Computed values

formula	space group	system	method	remark	calculated band gap [eV]	expt.
CeOSe	F4̄3m	-	HSE06 hybrid DFT	-	1.97	-
TiPtS₂Se₂	P2/m	-	GW (G0W0 from PBE)	doubtful: the step to a band edge, which was taken from another method's bands, may not hold here	0.80	-
ordered In₀.₅Ga₀.₅N	P3m1	(0001)-plane biaxial strain: +2%, cell clamped out of plane	HSE06@PBE	-	1.00	In0.5Ga0.5N (alloy, wurtzite, P63mc): band gap 1.75 eV (film, 295 K, optical absorption)
CdZn₂SeTe₂	Cm	(010)-plane biaxial strain: +2.4%, cell clamped out of plane	r2SCAN meta-GGA	-	0.97	-
ordered AlP₀.₅As₀.₅	R3m	uniaxially strained by -1.5% along [11̄00]	GW (G0W0 from PBE)	-	1.88	-
MnMoN₂	P6̄m2	+2% equibiaxial strain in (112̄0)	HSEsol	-	0.00	-
HfSiO₄	F4̄3m	-	HSE06@PBE	-	6.37	HfSiO4 (amorphous): band gap 6.0 eV
CoNi2Fe2	R3m	-	AM05	-	0.00	-
SnSiO4	Cmmm	+3% biaxial strain in the (010) plane	HSE06 hybrid DFT	-	2.87	-
In₂AlAs₃	P3m1	with the lattice vectors of In₂AlSb₃	HSE03	-	0.00	-
rutile SnO₂	-	-1% equibiaxial strain in (001)	DFT (PBE)	-	0.71	unstrained SnO2 (P42/mnm): band gap 3.6 eV (300 K, optical)
ordered Sn₀.₂Si₀.₈C	I4̄	external pressure of 6 GPa	PBE0@PBE	-	3.13	-